DFT results

baddeleyite-type ScOF by HSE06 -> magnetic moment 0.00 μB per atom
Ta<sub>8</sub>Mo (I4/mmm, tetragonal), (100) facet by r²SCAN -> surface energy 2.70 J/m²
Mg2GaSbO6 (R3) by r²SCAN (remark: without LO-TO splitting) -> highest zone-center phonon 693 cm⁻¹
Ti<sub>3</sub>ON (R3c, rhombohedral) by PBEsol with the coupling to phonons -> Sommerfeld coefficient γ 12.67 mJ/(mol K²)
ScTeS (Cmcm) by r²SCAN+rVV10 -> formation energy -1.54 eV per atom
Tl<sub>2</sub>IrF<sub>6</sub> (P-3m1, trigonal) by HSE06 -> theoretical band gap 1.96 eV
CuAl (Pm-3m), (111) surface by r²SCAN -> surface energy 1.12 J/m²
murdochite-type Ni<sub>6</sub>MnO<sub>8</sub>, face: (1 0 0) by a search for surface states (r²SCAN+U) -> theoretical part of the gap that surface states fill 0.96 eV, theoretical reach of filled surface states into the gap 0.32 eV, theoretical reach of empty surface states into the gap 0.63 eV
LiFeP (P4/nmm, tetragonal) by PBEsol -> magnetic moment 0.00 μB per atom
Zr<sub>2</sub>Co<sub>2</sub>Zn (Immm, orthorhombic) by r²SCAN+rVV10 -> shear modulus 50 GPa, Young's modulus 135 GPa
ThZrSb (I4/mmm) by r²SCAN -> phonon-limited resistivity at 300 K along the best direction 36.77 μΩ cm
C<sub>2</sub>Cl<sub>4</sub>F<sub>2</sub> (Pnma, orthorhombic), element: C by BSE on r²SCAN -> depth of the C K edge's first peak under the conduction band by the Bethe-Salpeter equation 4.4 eV, linear dichroism of the C K edge 18.70 Mb
NiAsO<sub>3</sub> (P-31m, trigonal) by r²SCAN+U -> bulk modulus 103 GPa
ScSbS<sub>3</sub> (P2<sub>1</sub>/m, monoclinic) by r²SCAN -> formation energy -1.20 eV per atom
ilmenite-type CaSnO<sub>3</sub> by optB86b-vdW -> magnetic moment 0.00 μB per atom
dolomite-type BaTi(BO<sub>3</sub>)<sub>2</sub> by HSE06 -> theoretical band gap 4.24 eV
ordered Mg<sub>2.5</sub>Zn<sub>0.5</sub>N<sub>2</sub> (Pmmn, orthorhombic) by r²SCAN -> volume 12.1 Å³ per atom
NbPtGe (Pnma) by r²SCAN -> shear modulus 57 GPa, Young's modulus 157 GPa
ScAl(BO<sub>3</sub>)<sub>2</sub> (R-3, rhombohedral) by r²SCAN -> density 3.53 g/cm³, energy above competing phases 2 meV/atom, cohesive energy 6.82 eV/atom
V<sub>5</sub>Se<sub>4</sub> (C2/m, monoclinic) by r²SCAN -> shear modulus 42 GPa, Young's modulus 102 GPa
TlFe<sub>2</sub>Cl<sub>6</sub> (C2/c, monoclinic) by r²SCAN -> magnetic moment 0.00 μB per atom
CdZnSeS (R3m) by HSE06 -> theoretical least direct gap 1.63 eV, density 4.94 g/cm³, energy above competing phases 81 meV/atom; vs observed: Cd0.5Zn0.5S0.5Se0.5 (wurtzite, P63mc): band gap 2.43 eV (film, 300 K, optical transmission)
Cr3S4-type FeTi<sub>2</sub>S<sub>4</sub> by r²SCAN -> lowest plasma frequency of any direction 1.58 eV, highest plasma frequency of any direction 2.44 eV, root-mean-square Fermi velocity 2.73 10⁵ m/s, resistivity times mean free path 31.9 10⁻¹⁶ Ω m², resistivity times mean free path, along the best axis 25.0 10⁻¹⁶ Ω m², resistivity times mean free path, along the worst axis 53.0 10⁻¹⁶ Ω m²
Ba<sub>2</sub>GaGeP (P2<sub>1</sub>/m, monoclinic) by strained cells' stresses (r²SCAN) -> longitudinal modulus, as AMSET was given it 51 GPa